r²SCAN+rVV10 gives ScPdP in F-43m a calculated band gap E_g of 0.67 eV.
PBEsol+DMFT at 600 K with a fixed double counting, paramagnetic predicts that Ti4FeGeSb2 in I4/mcm (double counting: fixed, kelvin: 600) has an E_g (DMFT, paramagnetic) of 0.0 eV, a DMFT mass enhancement of 2.8, a γ per formula unit (DMFT) of 89.9 mJ/(mol K²), a largest screened local moment along one axis from paramagnetic DMFT of 1.9 μB and a highest DMFT-calculated instantaneous local moment along the quantization axis of 2.35 μB.
PBE predicts that Rb2RuF6 in P-3m1 has an atomic volume of 17.7 A^3/atom.
r²SCAN predicts that Cs5(N3)Se2 in I4/mcm has a mass density of 3.43 g/cm³, an E_hull (compound itself excluded from the hull) of 74 meV/atom and a cohesive energy E_c of 3.06 eV per atom.
r²SCAN gives LiWOs2 in Fm-3m an atomic volume of 13.8 A^3/atom.
r²SCAN predicts that half-Heusler YNiSb has a mass density of 7.05 g/cm³, an E_hull (compound itself excluded from the hull) of -57 meV/atom and a cohesive energy E_c of 4.76 eV per atom.
HSE06 predicts that AlSeCl in P21/c has a calculated band gap E_g of 4.91 eV.
PBE predicts that CsTaF6 in R-3m has an E_form of -3.30 eV per atom.
PBE predicts that Fe2Ti3Ta2O13 in Pm has a mass density of 5.60 g/cm³, an E_hull (compound itself excluded from the hull) of 65 meV/atom, a cohesive energy E_c of 6.65 eV per atom and a N(E_F) of 0.19 per eV per atom.
r²SCAN+rVV10 gives TlC3F in P-3m1 a net magnetic moment μ of 0.00 μ_B/atom.
r²SCAN+D4 predicts that SiOSeCl6 in P-1 has a mass density of 2.25 g/cm³.
HSE06 gives AcCuS2 in P21/c a calculated band gap E_g of 2.51 eV.
HSE06 predicts that Si2O3Br2 in C2 has a calculated direct gap E_g^dir of 6.35 eV.
PBE predicts that CsFeVO4 in I-4 has a mass density of 3.44 g/cm³, an E_hull (compound itself excluded from the hull) of 12 meV/atom, a cohesive energy E_c of 5.36 eV per atom and a N(E_F) of 0.51 per eV per atom.
r²SCAN+rVV10 predicts that RbSnIO6 in P6322 has an E_form of -1.20 eV per atom.
r²SCAN+rVV10 predicts that Tl2ZnTe4 in I-42d has a modulus of elasticity in shear of 9 GPa and a Young's modulus (Y) of 23 GPa.
r²SCAN+U predicts that Cu2NiCrO4 in P2/m has a maximum on-site magnetic moment of 2.36 μB, a magnetisation μ_0M of 0.54 T, a magnitude of the spin polarization at the Fermi level of 100 % and an E(lowest non-FM order) − E(FM) of 27 meV per magnetic atom.
PBE gives Fe2WO6 in I41/amd an E_form of -1.65 eV per atom.
When Na3BS3 (C2/c) is measured, the volume is 20.90 Å³/atom (diffraction). PBE predicts that Na3BS3 in C2/c has an atomic volume of 21.4 A^3/atom.
G0W0 with spin-orbit coupling predicts that BaPb2Cl6 in P31c has a calculated band gap E_g of 4.70 eV.
PBE predicts that ScCrHfO5 in Cmc21 has a net magnetic moment μ of 0.00 μ_B/atom.
HSE06 gives RbBiO2 in C2/c a calculated band gap E_g of 3.05 eV.
r²SCAN+rVV10 gives Hf4SnI4 in Ibam a mass density of 8.03 g/cm³, a cohesive energy E_c of 4.38 eV per atom and a N(E_F) of 0.46 per eV per atom.
r²SCAN gives Ba3Hf2GeO9 in P-3m1 an E_form of -3.24 eV per atom.
r²SCAN gives BiCdF6 in P42/m an atomic volume of 13.4 A^3/atom.
r²SCAN+U predicts that CoVO3 in Cmcm has a net magnetic moment μ of 0.80 μ_B/atom.
r²SCAN+U gives Sr7Fe2O10 in I4/mmm a calculated direct gap E_g^dir of 2.41 eV.
r²SCAN predicts that RuOsTe4 in P21/c has a net magnetic moment μ of 0.00 μ_B/atom.
r²SCANh gives La2Hf4O11 in R-3c an atomic volume of 12.9 A^3/atom.
HSE06 predicts that CsGaO2 in C2/c has a calculated direct gap E_g^dir of 4.76 eV.
r²SCAN+rVV10 gives Li2ScInBr6 in P-3 a calculated band gap E_g of 2.76 eV.
r²SCAN linear response, mean field gives CoF3 in P4/mbm a mean-field Néel temperature T_N from linear-response theory of 744 K.